According to PET-OMat-S (machine-learned potential), TiAgIr2 (P4/mmm, No. 123) has a bulk modulus of 216 GPa. At the PBEsol level, Zn2STe (P3m1) shows a bulk modulus of 61 GPa. At the PBEsol level, NbIr3 (Pm-3m) shows a bulk modulus of 349 GPa. At the PET-MAD-S 1.6 (machine-learned potential) level, perite (PbBiO2Cl) shows a bulk modulus of 46 GPa. Experiment gives PbBiO2Cl (tetragonal Sillen X, I4/mmm) a bulk modulus of 56 GPa (powder, 300 K, high-pressure synchrotron XRD). At the PBEsol level, PbRuO3 (Pm-3m, No. 221) shows a bulk modulus of 190 GPa. In experiments on PbRuO3 (orthorhombic perovskite Pbnm, Pnma), the bulk modulus is 189.8 GPa (powder, 300 K, synchrotron XRD in diamond anvil cell). At the SevenNet-0 (machine-learned potential) level, ZnBi2SnO6 (R3, No. 146) shows a bulk modulus of 84 GPa. At the LDA level, ScSbSe2Te (R3m, No. 160) shows a bulk modulus of 46 GPa. At the CHGNet 0.3.0 (machine-learned potential) level, TiBiFe2O6 (R3) shows a bulk modulus of 111 GPa. According to r2SCAN, Cd3ZnSe4 (P-43m, No. 215) has a bulk modulus of 55 GPa. According to PBEsol, MgInGaSnN4 (Pm, No. 6) has a bulk modulus of 140 GPa. At the PBEsol level, Au2AgSn3 (R-3c, No. 167) shows a bulk modulus of 85 GPa. According to SevenNet-l3i5 (machine-learned potential), NaLaTi2O6 (P4/mmm, No. 123) has a bulk modulus of 175 GPa. According to PET-OMat-S (machine-learned potential), NbPt2Ta3 (Pmc21, No. 26) has a bulk modulus of 208 GPa. According to MACE-MPA-0 (machine-learned potential), Hg6S5Te (P3m1, No. 156) has a bulk modulus of 43 GPa. At the MACE-MPA-0 (machine-learned potential) level, AuCuSnBi (P2/m, No. 10) shows a bulk modulus of 67 GPa. At the MACE-MPA-0 (machine-learned potential) level, Ba6GaN5 (P63/mcm, No. 193) shows a bulk modulus of 47 GPa.